1. AlBeO6ScTi (space group Pna21, No. 33): hybrid DFT (HSE06) theoretical energy gap 5.29 eV
2. B4GeNTi4 (space group P-6m2, No. 187), (10-17) face: DFT (r2SCAN) surface energy 2.44 J/m²
3. MgO4Ti2 (space group P41, No. 76), gap: own, wavelength: 589, thickness: 30: r2SCAN+U theoretical offset of the absorption edge above Eg 0.20 eV, theoretical Kane parameter Ep for the transition across the lowest direct bandgap 0.00 eV, n(589 nm) 1.96, birefringence at 589 nm 0.155
4. Al7O23P5 (space group C2, No. 5): DFT (r2SCAN) volumetric mass density 2.63 g cm⁻³, energy above the convex hull of competing phases 37 meV atom⁻¹
5. MgNi (space group P4/mmm): DFT-PBEsol volumetric mass density 5.06 g cm⁻³, energy above the convex hull of competing phases 76 meV atom⁻¹, electronic density of states at the Fermi level N(EF) 0.56 per eV per atom
6. BCuPt3S5 (space group P2221, No. 17), temperature: 300: DFT (r2SCAN) r2SCAN-BTE phonon thermal conductivity at 300 K, maximised over all directions 23.37 W/(m·K), isotopically pure average lattice thermal conductivity at 300 K (r2SCAN, BTE) 19.20 W/(m·K), relative weight of four-phonon processes in the scattering of heat-conducting phonons at 300 K (r2SCAN Boltzmann transport) 7.1 %, phonon mean-free-path at a normalised accumulated thermal conductivity of 0.5 at 300 K (Peierls–Boltzmann equation, r²SCAN) 160.7 nm, a-axis lattice thermal conductivity at 300 K (r2SCAN, phonon BTE) 23.37 W/(m·K), κ_lat,b (300 K, BTE, r2SCAN) 9.01 W/(m·K)
7. C3GeTa4 (space group P63/mmc, No. 194): Meep, on r2SCAN+rVV10 wire-grid polarizer extinction ratio at 193 nm 25.6 dB, pass-axis transmittance of the wire grid at 193 nm 29 %
8. HNi4Ti (space group Cmmm, No. 65): a learned potential, Reuss's bound at 300 K, on a structure that the potential relaxed and DFT didn't bulk modulus in the Reuss approximation at 300 K computed with a machine-learned force field 182.5 GPa
9. Co3Ni (space group Pm-3m), double counting: fixed, bands: r2scan, kelvin: 600: r2SCAN+DMFT at 600 K with a fixed double counting, paramagnetic, with an assumed rate for phonons DMFT resistivity at 600 K 28 micro-ohm cm
10. ordered AgIn0.5Al0.5Te2 (space group I-4, No. 82): r2SCAN+rVV10 volume 31.8 A^3/atom
11. GaGe2LiN4 (space group Pc, No. 7): hybrid DFT (HSE06) theoretical min. direct gap 4.00 eV, volumetric mass density 5.27 g cm⁻³, energy above the convex hull of competing phases -13 meV atom⁻¹
12. Cs2Hg2CdGeTe6 (space group C2/c): r2SCAN+rVV10 volume 39.0 A^3/atom
13. Li2LaAlS4 (space group I-42m): DFT (r2SCAN) net magnetic moment μ 0.00 μB/atom
14. Sn4Sb (space group I41/a): r2SCAN, from the Fermi surface average plasma frequency 3.47 eV
15. O16Pb2Se7 (space group P1, No. 1): DFT-PBEsol G 8 GPa, Young's modulus (Y) 21 GPa
16. lanthanum metaborate (space group Cc, No. 9): MPB, on r2SCAN with the gap of HSE06 short-wavelength limit of anomalous group-velocity dispersion in a waveguide 513 nm
17. As8Ba3Ce3KPa (space group R-3m, No. 166), temperature: 600, bands: hse06, carriers: holes, doping: 19: phonons at Γ and the response to a field (r2SCAN) AMSET input static dielectric constant ε0 27.1, effective POP energy 24 meV
18. Pu2C3-type dithorium tricarbide: DFT (r2SCAN) volumetric mass density 10.56 g cm⁻³, energy above the convex hull of competing phases 22 meV atom⁻¹, E_coh 7.32 eV atom⁻¹, electronic density of states at the Fermi level N(EF) 0.37 per eV per atom
19. Be3Ni2Si (space group P31m, No. 157): DFT (r2SCAN) volumetric mass density 5.14 g cm⁻³, E_coh 4.57 eV atom⁻¹, electronic density of states at the Fermi level N(EF) 0.201 per eV per atom
20. Ga2N4ZnZr (space group I-42m, No. 121): DFT (r2SCAN) enthalpy of formation -0.79 eV atom⁻¹
21. Ga2Mg3P4 (space group Pbam, No. 55): DFT (r2SCAN) theoretical min. direct gap 0.64 eV
22. GaNTi2 (space group P63/mmc, No. 194): linear response in r2SCAN electron-phonon mass enhancement parameter λ at the r2SCAN level 0.29
23. tetragonal spinel zinc orthogermanate: DFT (r2SCAN) volume 10.4 A^3/atom; vs measured: Zn2GeO4 (R-3): volume 13.41 Å³/atom (diffraction)
24. O2PtZn (space group P-4m2, No. 115), (100) face: DFT (r2SCAN) surface energy 1.28 J/m²